DFT results

1. Po2Bi2S (space group R-3m, no. 166), two-dimensional (2D) nanosheet, 1 layer: HSE06+D3 calculated smallest direct gap 1.279 eV, hole mass (harmonic mean over directions) 0.289 m_e
2. SrSbO2Cl (space group Cmcm, no. 63): HSE12 calculated smallest direct gap 4.568 eV
3. CuSnBiTe3 (space group P21/m, no. 11), (010) surface plane, 4.2 Å film: sX-LDA calculated smallest direct gap 1.226 eV
4. ZrTi2SnSe8 (space group P2/m, no. 10): HSE06+D3(BJ) calculated smallest direct gap 0.469 eV
5. Y2LuScO6 (space group P21/c, no. 14), (010) surface plane, 10.9 Å film: HSE06 hybrid DFT calculated smallest direct gap 4.838 eV
6. Mo3S2SeTe3 (space group Cm): mTASK calculated smallest direct gap 1.486 eV
7. GeBiSbTe4 (space group Pm, no. 6), two-dimensional (2D) nanosheet, 1 layer: HSE06 hybrid DFT calculated smallest direct gap 0.803 eV [experiment: bulk GeBiSbTe4 (trigonal, R-3m): band gap 0.2 eV]
8. Ba2TaN3 (space group C2/c, no. 15): GGA-PBEsol calculated smallest direct gap 2.032 eV
9. zircon-type lutetium vanadate: HSE06 hybrid DFT calculated smallest direct gap 4.589 eV [experiment: optical gap 3.76 eV (at an unstated temperature, by optical absorption, on a single crystal)]
10. Cd2STe (space group Pmc21, no. 26), (010) surface plane, 22.5 Å film: DFT-LDA calculated smallest direct gap 0.552 eV
11. CsPb2Cl5 (space group Immm): HSEsol calculated smallest direct gap 4.424 eV
12. SnTeS4 (space group P2/m, no. 10): HSE06+D3 calculated smallest direct gap 1.691 eV
13. Mg2Cd3SeTe4 (space group R3m), (11-20) surface, 6.8 Å film: r2SCAN meta-GGA calculated smallest direct gap 2.163 eV
14. Sn2HfF8 (space group C2/m, no. 12), two-dimensional (2D) nanosheet, 2 layers: HSE06 hybrid DFT calculated smallest direct gap 5.619 eV
15. permanganate of potash, (001)-oriented film, about 11 Å thick: HISS calculated smallest direct gap 3.740 eV
16. Cd2SSe (space group I41/amd, no. 141), (110) surface plane, 3.9 Å film: GGA-PBEsol calculated smallest direct gap 0.971 eV
17. Cs2SnBr4I2 (space group I4/mmm), (100) surface, 15.9 Å film: HISS calculated smallest direct gap 2.478 eV [experiment: Cs2SnBr4I2 (alloy, Fm-3m): optical gap 1.63 eV (film, UV-vis-NIR absorption edge)]
18. In4PAsSb2 (space group P3m1), (11-20) surface, 8.8 Å film: HISS+SOC calculated smallest direct gap 1.646 eV
19. YIrO4 (space group P21/c, no. 14), (001) surface plane, 7.2 Å film: GGA-PBEsol (remark: doubtful: the gap is so narrow that the bands may be crossed or inverted) calculated smallest direct gap 0.177 eV
20. Cd2Zn3S2Se3 (space group R3m, no. 160), (11-20) surface plane, 8.0 Å film: HISS calculated smallest direct gap 3.107 eV
21. Fr5Br2I3 (space group C2/m, no. 12), (110) surface plane, 5.1 Å film: HSE12 calculated smallest direct gap 4.477 eV
22. PoGa2Se4 (space group I4/m, no. 87), (100) surface plane, 11.3 Å film: OFR2 calculated smallest direct gap 1.244 eV
23. B8 baria, (10-10) surface plane, 13.0 Å film: r2SCAN meta-GGA calculated smallest direct gap 1.298 eV [experiment: bulk BaO (NaCl type, Fm-3m): smallest direct gap 3.98 eV (single crystal, 2 K, direct gap at X point)]
24. CsBeF3 (space group P212121, no. 19), (100) surface plane, 9.6 Å film: sX-LDA calculated smallest direct gap 8.215 eV